HSEsol gives olivine-type lithium magnesium orthophosphate a mean atomic volume of 9.8 Å3/atom. Experiment gives it a volume of 10.05 Å³/atom (diffraction).
HSEsol predicts that kesterite-type CZGSe has a mean atomic volume of 21.3 Å3/atom. When Cu2ZnGeSe4 (I-42m) is measured, the volume is 21.73 Å³/atom (diffraction).
PBE0 gives cubic perovskite calcium titanium oxide a mean atomic volume of 11.3 Å3/atom. When CaTiO3 (Pnma) is measured, the volume is 11.17 Å³/atom (diffraction).
PBE0 predicts that Y5Sn3 [P63/mcm] has a mean atomic volume of 28.4 Å3/atom. When it is measured, the volume is 28.03 Å³/atom (diffraction).
r2SCAN+D4 gives B2 ScCu [Pm-3m] a mean atomic volume of 16.8 Å3/atom. Experimentally, it has a volume of 17.26 Å³/atom (diffraction).
revTPSS gives defect chalcopyrite mercury selenogallate [I-4, No. 82] a mean atomic volume of 26.1 Å3/atom.
optB88-vdW predicts that hexagonal phosphorus(V) oxide has a mean atomic volume of 14.0 Å3/atom. When it is measured, the volume is 14.59 Å³/atom (diffraction).
vdW-DF-cx gives CaSnSiO5 [C2/c] a mean atomic volume of 12.3 Å3/atom. In the lab, it shows a volume of 12.16 Å³/atom (diffraction).
PET-OMat (a learned potential that was trained on PBE), at its own relaxed structure and not DFT's predicts that Heusler Co2TiSn [Fm-3m] has a mean atomic volume of 14.1 Å3/atom. Experiment gives it a volume of 13.96 Å³/atom (diffraction).
HSEsol gives Fe<sub>2</sub>LuO<sub>4</sub> [R-3m, No. 166] a mean atomic volume of 11.8 Å3/atom. Experiment gives it a volume of 12.34 Å³/atom (diffraction).
PBE+D3 predicts that BaV<sub>2</sub>O<sub>6</sub>·H<sub>2</sub>O [P2<sub>1</sub>2<sub>1</sub>2<sub>1</sub>, No. 19] has a mean atomic volume of 13.7 Å3/atom.
r2SCAN0 predicts that caesium triborate (CsB<sub>3</sub>O<sub>5</sub>) [P2<sub>1</sub>2<sub>1</sub>2<sub>1</sub>, No. 19] has a mean atomic volume of 13.5 Å3/atom. When CsB3O5 (P212121) is measured, the volume is 13.49 Å³/atom (diffraction).